First-principles data

| compound | symmetry | system | functional | remark | result | measured |
|---|---|---|---|---|---|---|
| GdNa3Br6 | #146 | - | HSEsol | - | net moment 0.70 μB/atom | - |
| HfZrNb2O8 | P-4m2 | -1.5% biaxial strain in the (001) plane | DFT (PBE) | - | computed band gap 0.00 eV | - |
| rock-salt AgCl | Fm-3m | +0.5% biaxial strain in the (001) plane | DFT (LDA) | - | static permittivity 11.6 | unstrained AgCl (Fm-3m): static permittivity 12.3 (at 2 MHz) |
| B2 AlIr | Pm-3m | - | WC | doubtful: the average over energy may be far from the value at the Fermi level itself, and can even change the other way | density of states within about 0.2 eV of the Fermi level 0.320 states/eV per atom | - |
| PdNi5Ge2Si | #38 | at 3 gigapascals | PET-OMat-S (machine-learned potential) | - | volume 12.2 Å³/atom | - |
| CoMnV2P2 | #160 | - | MACE-MPA-0 (machine-learned potential) | - | bulk modulus 215 GPa | - |
| B2 MnPd | - | - | DFT (PBEsol) | not the ground state | density 9.252 g/cm³; mean distance to the nearest neighbour 2.660 Å; lattice constant a 3.071 Å; mean distance from the Pd site to its 8 nearest neighbours 2.660 Å | a = 3.15 Å (diffraction) |
| tin(II) oxide | - | sheet, in-plane ε_xx = ε_yy = +1.5% | DFT (PBE) | - | energy relative to the unstrained cell 3.113 meV/atom; mean in-plane stress, positive in tension 1.002 N/m | - |
| Al2Y3 | #136 | -1.2% [001] uniaxial strain | DFT (PBE) | - | density of states within about 0.4 eV of the Fermi level 1.196 states/eV per atom; energy relative to the unstrained cell 0.955 meV/atom; uniaxial stress, positive in tension -0.888 GPa | - |
| WHfLi2O6 | #146 | - | SevenNet-0 (machine-learned potential) | - | volume 11.1 Å³/atom | - |
| GeSb2S4 | - | sheet | DFT (PBE) | doubtful: the gap is so narrow that the bands may be crossed or inverted | computed band gap 0.05 eV | - |
| lead ferrotantalate | #25 | - | hybrid DFT (HSE06) | not the ground state | net moment 0.50 μB/atom | - |